Computed values

compound; symmetry; system; functional; remark; result; observed
NiCuAl3; R3m; (11-20) surface, 8.3 Å film; LDA; doubtful: it includes the strain energy of another functional's geometry; surface energy 1.51 J/m²; -
Ga4Co3; No. 166; -; LDA; -; density of states within about 0.4 eV of the Fermi level 0.711 states/eV per atom; -
Th2NSbO(100); No. 119; slab thickness = 8.0 Å; r²SCAN; doubtful: it includes the strain energy of another functional's geometry; surface energy 1.45 J/m²; -
α-AuTi; -; indium replacing titanium (In_Ti), substitution level 1/16; vdW-DF-C09; -; density of states within about 0.4 eV of the Fermi level 0.651 states/eV per atom; -
Hg7ZnTe8; Amm2; neutral Te interstitial, 32-atom cell, from the pure elements; vdW-DF3-opt1; doubtful: it includes the strain energy of another functional's geometry; formation energy 1.06 eV; -
Al2Au4Mn; No. 139; copper replacing manganese (Cu_Mn), substitution level 1/4; LDA; doubtful: it includes the strain energy of another functional's geometry; substitution energy -0.45 eV; -
GaRh5Mg2B2; No. 127; chlorine replacing boron (Cl_B), substitution level 1/8; HSE06; -; substitution energy 4.43 eV; -
RuLaBa2O6; No. 2; selenium replacing oxygen (Se_O) (site 3 of 3), substitution level 1/24; r²SCAN; not the ground state; calculated widest gap near the Fermi level 0.918 eV; -
In4GaP4As; Imm2; (100) surface, 4.1 Å film; TM; -; calculated smallest direct gap 1.352 eV; -
GaAg2CaS4(100); No. 121; slab thickness = 6.8 Å; r²SCAN; -; "mean distance to the nearest neighbour 2.384 Å; distance between the film's outermost nuclei 6.030 Å; shortest distance between two atoms 2.255 Å"; -
Al3B2As5(11-20); No. 160; slab thickness = 5.6 Å; rev-vdW-DF2; doubtful: it includes the strain energy of another functional's geometry; surface energy 0.74 J/m²; -
CeSrI4; No. 15; -; GGA-PBEsol; -; "density of states within about 0.4 eV of the Fermi level 1.224 states/eV per atom; spin polarisation near the Fermi level 83.77 %; largest spin moment on one atom 1.210 μB"; -
GaHgZnAgS2Se2; No. 8; -; PBEsol+D3; doubtful: it includes the strain energy of another functional's geometry; formation energy -0.45 eV per atom; -
Sr2PdNi3As4; P-4m2; Sb substituting for As (site 3 of 3), 12.5% Sb; GGA-PBEsol; -; density of states within about 0.4 eV of the Fermi level 0.582 states/eV per atom; -
GaSeF; No. 58; -; MS-B86bl; doubtful; hole mass (harmonic mean over directions) 0.704 m_e; -
Ni2B; Pnma; neutral B interstitial, 24-atom cell; r2SCAN+rVV10; -; density of states within about 0.4 eV of the Fermi level 0.455 states/eV per atom; -
Al3Fe2Si; No. 227; -; AM05; doubtful: it includes the strain energy of another functional's geometry; formation energy -0.48 eV per atom; -
RhPd4; R-3m; -; GGA-PBEsol; -; lowest optical phonon at the zone centre (negative if imaginary) 58.99 cm⁻¹; -
scheelite-type ScVO4; I41/a; -; HSE12; -; "calculated widest gap near the Fermi level 4.676 eV; calculated gap between filled and empty levels 4.676 eV"; ScVO4 (I41/amd): optical gap = 3.49 eV (77 K, lowest band of the luminescence excitation spectrum)
AlFe2Cr; No. 216; -; GGA-PBEsol; doubtful; "density of states within about 0.4 eV of the Fermi level 0.893 states/eV per atom; spin polarisation near the Fermi level -19.51 %; largest spin moment on one atom 2.133 μB"; -
Sr6V4AsO15; R3m; -; PBEsol0; -; "calculated widest gap near the Fermi level 2.008 eV; calculated gap between filled and empty levels 0.000 eV; largest spin moment on one atom 0.382 μB"; -
C15 Co2Ti; No. 227; hafnium replacing cobalt (Hf_Co), substitution level 1/16; LDA; doubtful: it includes the strain energy of another functional's geometry; substitution energy 1.10 eV; -
Ti3NTe; Cmcm; neutral H interstitial, 30-atom cell; r²SCAN; -; density of states within about 0.4 eV of the Fermi level 0.649 states/eV per atom; -
AlGa3Ca(100); No. 107; slab thickness = 8.6 Å; PET-OMat-S (machine-learned potential); -; surface energy 0.61 J/m²; -
Ni2Fe7; -; thin film exposing the (0001) face, ~7 Å slab cut parallel to the {111} planes of the cubic parent structure; GGA-PBEsol; -; work function 4.14 eV; -
Mo5RuIrAl; Pmm2; neutral Ir-on-Ru antisite, 32-atom cell, from the pure elements; PET-OMat-S (machine-learned potential); -; formation energy -0.06 eV; -
Li9NS3; No. 221; neutral nitrogen on the sulfur site (N_S), 52 atoms per supercell; r2SCAN+D4; -; "net spin moment of the cell 1 μB; largest spin moment on one atom 0.689 μB"; -
BiCu2La3O8; No. 99; cobalt replacing copper (Co_Cu) (site 1 of 2), substitution level 1/4; r2SCAN+rVV10; -; "density of states within about 0.4 eV of the Fermi level 0.124 states/eV per atom; largest spin moment on one atom 2.443 μB"; -
Y8Ge3PS4; R-3m; neutral S vacancy (site 1 of 2), 32-atom cell; HSE06; -; density of states within about 0.4 eV of the Fermi level 0.194 states/eV per atom; -
InZn2Y2; No. 127; neutral carbon at an interstitial site (C_i), supercell size: 30 atoms, reference: pure elements; MS-PBEl; doubtful: it includes the strain energy of another functional's geometry; formation energy 1.07 eV; -
B2NAs; No. 5; 2D form, 1L nanosheet; r2SCAN+rVV10; -; ionization potential 5.41 eV; -
IrBaGe3; No. 107; antimony replacing germanium (Sb_Ge) (4-fold site), substitution level 1/15; PET-OMat-S (machine-learned potential); -; substitution energy 0.01 eV; -